rock-salt lanthanum antimonide (Fm3̄m), +0.5% biaxial strain in the (001) plane / DFT (PBE) / ρ_calc: 6.119 g cm⁻³ / average nearest-neighbor distance ⟨d_NN⟩: 3.269 Å / distance from antimony to the closest atom in its first coordination shell: 3.269 Å / first-shell Sb bond distance (max.): 3.289 Å / lattice strain Δd/d_0 of the (001) planes: -0.121 %
trigonal Ga₂CS (P3m1), +1.2% biaxial strain in the (10-10) plane / HSE06@PBE / calculated VBM–CBM gap: 1.93 eV
hexagonal ordered InSe₀.₅S₀.₅ (P6̄m2), +1% biaxial strain in the (0001) plane / PET-MAD-S 1.6+D3(BJ) (machine-learned potential) / frequency of the lowest Γ-point optical mode (negative values denote imaginary frequencies): 20.49 1/cm
ZrSn2PtSe8 (C2/m) / DFT (PBEsol) / atomic volume: 25.2 Å³ per atom
hexagonal ordered Ni₂Ge₀.₅Si₀.₅ (P6̄m2), at 9 GPa / DFT (PBE) / lattice parameter a: 3.921 Å / lattice constant c: 4.957 Å / ρ_calc: 8.442 g cm⁻³ / average nearest-neighbor distance ⟨d_NN⟩: 2.321 Å / distance from germanium to the closest atom in its first coordination shell: 2.264 Å / first-shell Ge bond distance (max.): 2.591 Å
trigonal WMoSSe₃ (P3m1), +1% biaxial strain in the (0001) plane / CHGNet 0.3.0+D3(BJ) (machine-learned potential) / ΔE vs. the undeformed cell: 2.520 meV atom⁻¹ / ⟨σ_∥⟩ (tension positive): 2.249 GPa
monoclinic In₂AlPAs₂ (Cm) / PET-OMAD-S (machine-learned potential) / E_form: -0.29 eV per atom
cubic ordered AlSb₀.₇₅As₀.₂₅ (P4̄3m) / SevenNet-0 (machine-learned potential) (remark: without LO-TO splitting) / highest optical phonon frequency at Γ: 315 1/cm
trigonal Ti₈Al₄CN₃ (P3̄m1), +1% biaxial strain in the (0001) plane / LAK / density of states within about 0.4 eV of the Fermi energy: 0.416 states/eV per atom
trigonal ordered Hf₀.₅Zr₀.₅S₂ (P3̄m1), -1.6% biaxial strain in the (0001) plane / GW (G0W0 from PBE) / calculated minimum direct energy gap: 2.364 eV
WTe₂ (tungsten telluride), 2D sheet / rev-vdW-DF2 / ionization potential (IP): 4.92 eV
trigonal Ag₂ZnTiO₄ (P3̄m1) / DFT (PBEsol) / atomic volume: 12.2 Å³ per atom
cubic germanium monoselenide / WC / E_form: -0.25 eV per atom [experiment: GeSe (Pnma): formation enthalpy -50.3 kJ/mol (298.15 K, fluorine combustion calorimetry)]
cubic Hg₂O (mercurous oxide) (Pn3̄m) / MACE-MPA-0 (machine-learned potential) / E_form: 0.11 eV per atom
tetragonal MnCoNi₆ (P4/mmm), +1% uniaxial strain along [001] / MEAM (force field) / ΔE vs. the undeformed cell: 0.498 meV atom⁻¹ / uniaxial tensile stress (negative in compression): 1.438 GPa
Sb4S3Te3 (C2/m), +1.2% uniaxial strain along [001] / PBE+D3(BJ) / first-shell S bond distance (max.): 3.110 Å / average transverse strain: -0.362 %
orthorhombic CuInSiO₄ (I2₁2₁2₁), at 3 GPa / DFT (PBEsol) / density of states within about 0.4 eV of the Fermi energy: 0.393 states/eV per atom
orthorhombic Ag₃Cd₃Sn₂ (Pmm2) / DFT (PBEsol) / atomic volume: 20.7 Å³ per atom
Sc3AlO6 (R3) / SevenNet-0 (machine-learned potential) / c44: 88.83 GPa / ν_VRH: 0.298 / speed of sound (longitudinal, polycrystalline): 8.723 km s⁻¹ / transverse acoustic velocity v_T in polycrystalline form: 4.679 km s⁻¹ / θ_D from elastic constants: 697.8 K
monoclinic Ti₄CoNi₃Si₄ (Pm), +2% biaxial strain in the (001) plane / DFT (PBE) / density of states within about 0.4 eV of the Fermi energy: 0.680 states/eV per atom / ΔE vs. the undeformed cell: 9.332 meV atom⁻¹ / ⟨σ_∥⟩ (tension positive): 5.647 GPa
tetragonal Nb₂CrB₂ (P4/mbm) / DFT (PBE) / lattice parameter a: 5.946 Å / lattice constant c: 3.250 Å / ρ_calc: 7.500 g cm⁻³ / average nearest-neighbor distance ⟨d_NN⟩: 2.181 Å [experiment: a = 5.925, c = 3.24 Å (powder, experimental cell quoted from ICSD 613529)]
cubic spinel germanium(IV) nitride / DFT (PBE) / atomic volume: 10.2 Å³ per atom
monoclinic ZnSnN₂ (zinc tin nitride) (Cm) / r2SCAN meta-GGA / atomic volume: 13.6 Å³ per atom
α-stannous oxide, +0.8% biaxial strain in the (001) plane / PBE+D3(BJ) / atomic volume: 17.7 Å³ per atom [experiment: unstrained SnO (P4/nmm): volume 17.48 Å³/atom (diffraction)]
rhombohedral Co₃Cu₃Al₂ (R3̄m), on the lattice of Ru3Cu3Al2 / DFT (PBE) / average nearest-neighbor distance ⟨d_NN⟩: 2.520 Å / average of the 8 shortest interatomic distances from the Co site: 2.580 Å
trigonal ordered HgSe₀.₅Te₀.₅ (P3m1) / LAK / calculated VBM–CBM gap: 0.00 eV
monoclinic ZnAl₆SiN₈ (Pm) / DFT (PBE) / m_e*: 0.30 mₑ
Mg4SSeTe2 (I4/mmm) / PET-OMAD-S (machine-learned potential) / bulk modulus K: 55 GPa
cubic CdZnGa₄O₈ (F4̄3m), -1.2% biaxial strain in the (110) plane / HSE06@PBE / calculated minimum direct energy gap: 3.625 eV
K4SnO4 (P-1), -0.5% biaxial strain in the (001) plane / DFT (PBEsol) / ΔE vs. the undeformed cell: 0.267 meV atom⁻¹ / ⟨σ_∥⟩ (tension positive): -0.285 GPa
orthorhombic ZrRuP (zirconium ruthenium phosphide) (Pnma) / r2SCAN meta-GGA / atomic volume: 15.3 Å³ per atom
monoclinic Ag₄PdCuSn₂ (Pm), +1.5% biaxial strain in the (001) plane, other dimensions held / r2SCAN meta-GGA / density of states within about 0.2 eV of the Fermi energy: 0.294 states/eV per atom